Q: What does DFT-LDA give for hexagonal V$_4$AuAlC$_2$ (#187)?
A: The heat of formation is -0.52 eV atom⁻¹.

Task: estimate the optPBE-vdW result for tetragonal YbSb2O4I (#123).
Answer: heat of formation -1.91 eV atom⁻¹

Q: What does SOGGA give for tetragonal TaRuCoGa (#111) (remark: doubtful: it includes the strain energy of another functional's geometry)?
A: The heat of formation is -0.43 eV atom⁻¹.

Task: estimate the r2SCAN meta-GGA result for orthorhombic NiPdSi$_2$ (#26).
Answer: heat of formation -0.48 eV atom⁻¹

Q: What does r²SCAN+rVV10 give for Ni2AgCuIn8 (P422)?
A: The heat of formation is -0.09 eV atom⁻¹.

Q: What does DFT-LDA give for orthorhombic NbTaTi$_2$O$_8$ (#21) (remark: doubtful: it includes the strain energy of another functional's geometry)?
A: The heat of formation is -3.16 eV atom⁻¹.

Task: estimate the DFT (PBEsol) result for tetragonal AgCu$_2$SbTe$_4$ (#121).
Answer: heat of formation 0.00 eV atom⁻¹

Task: estimate the DFT (PBEsol) result for tetragonal TaNbCo$_3$Al$_3$ (#99).
Answer: heat of formation -0.24 eV atom⁻¹

Task: estimate the MACE-MPA-0 (machine-learned potential) result for orthorhombic ordered Ta$_{0.5}$Nb$_{0.5}$Mo (#47).
Answer: heat of formation -0.09 eV atom⁻¹

Task: estimate the PET-OMat-S (machine-learned potential) result for monoclinic In$_4$SiS$_4$ (#9) (remark: doubtful: it relaxed to a cell whose proportions differ from the given one's by over 8%).
Answer: heat of formation -0.45 eV atom⁻¹

Q: What does r2SCAN meta-GGA give for VAg3 (I4/mmm) (remark: not the ground state)?
A: The heat of formation is 0.27 eV atom⁻¹.

Q: What does SCAN give for trigonal Mg$_2$SiS$_4$ (#164) (remark: doubtful: it includes the strain energy of another functional's geometry)?
A: The heat of formation is -1.33 eV atom⁻¹.

Q: What does DFT (PBEsol) give for Sc4Bi2SeS (I-4m2)?
A: The heat of formation is -1.19 eV atom⁻¹.

Q: What does DFT-LDA give for rhombohedral MgCdZn$_2$S$_4$ (#160) (remark: doubtful: it includes the strain energy of another functional's geometry)?
A: The heat of formation is -1.03 eV atom⁻¹.

Task: estimate the OFR2 result for rhombohedral Fe$_6$Si (#166) (remark: doubtful: it includes the strain energy of another functional's geometry).
Answer: heat of formation -0.17 eV atom⁻¹

Task: estimate the LAK result for tetragonal NbNi (#123).
Answer: heat of formation -0.05 eV atom⁻¹
In the lab, Nb6.5Ni6.5 (alloy, R-3m) shows a formation enthalpy of -293.8 kJ/mol (calorimetry).

Q: What does HSE06 hybrid DFT give for trigonal Hf$_2$PtNi$_3$Al$_2$ (#156) (remark: doubtful: it includes the strain energy of another functional's geometry)?
A: The heat of formation is -0.85 eV atom⁻¹.

Q: What does HSE06 hybrid DFT give for rhombohedral K$_5$AuP$_2$ (#166)?
A: The heat of formation is -0.39 eV atom⁻¹.

Q: What does DFT (PBEsol) give for triclinic C$_8$H$_9$NTe (#2) (remark: doubtful: it includes the strain energy of another functional's geometry)?
A: The heat of formation is -0.01 eV atom⁻¹.

Task: estimate the DFT (PBEsol) result for monoclinic Sr$_5$N$_2$SeS (#8).
Answer: heat of formation -1.24 eV atom⁻¹

Task: estimate the OFR2 result for trigonal In$_3$PAsSb (#156) (remark: doubtful: it includes the strain energy of another functional's geometry).
Answer: heat of formation -0.23 eV atom⁻¹

Task: estimate the r²SCAN+SOC result for tetragonal Ba$_2$Au$_3$Al$_4$As (#115).
Answer: heat of formation -0.68 eV atom⁻¹

Q: What does r2SCAN meta-GGA give for rhombohedral La$_3$Cu$_7$Pd$_2$ (#166)?
A: The heat of formation is -0.26 eV atom⁻¹.

Q: What does DFT (PBEsol) give for orthorhombic Cs$_2$PdSe$_2$ (#71)?
A: The heat of formation is -0.91 eV atom⁻¹.

Q: What does BEEF-vdW give for tetragonal Sb$_2$AlP$_2$As (#139)?
A: The heat of formation is 0.06 eV atom⁻¹.

Task: estimate the PET-OMat-S (machine-learned potential) result for trigonal Ti$_2$Si$_2$WC$_5$ (#156).
Answer: heat of formation 0.05 eV atom⁻¹

Q: What does r2SCAN meta-GGA give for monoclinic K$_2$Sn$_2$O$_5$ (#12)?
A: The heat of formation is -1.71 eV atom⁻¹.

Task: estimate the SevenNet-l3i5+D3(BJ) (machine-learned potential) result for tetragonal Hf$_3$GeO$_8$ (#121).
Answer: heat of formation -3.15 eV atom⁻¹

Q: What does HSE06 hybrid DFT give for monoclinic RbNaZnSe$_2$ (#15)?
A: The heat of formation is -1.11 eV atom⁻¹.

Q: What does HSE06 hybrid DFT give for ZnSnSb2 (I-42d)?
A: The heat of formation is -0.12 eV atom⁻¹.

Task: estimate the HSE06 hybrid DFT result for cubic AlMo$_3$ (#225).
Answer: heat of formation 0.01 eV atom⁻¹

Q: What does DFT (PBEsol) give for rhombohedral Sc$_4$CoPt$_2$Pd (#166)?
A: The heat of formation is -0.93 eV atom⁻¹.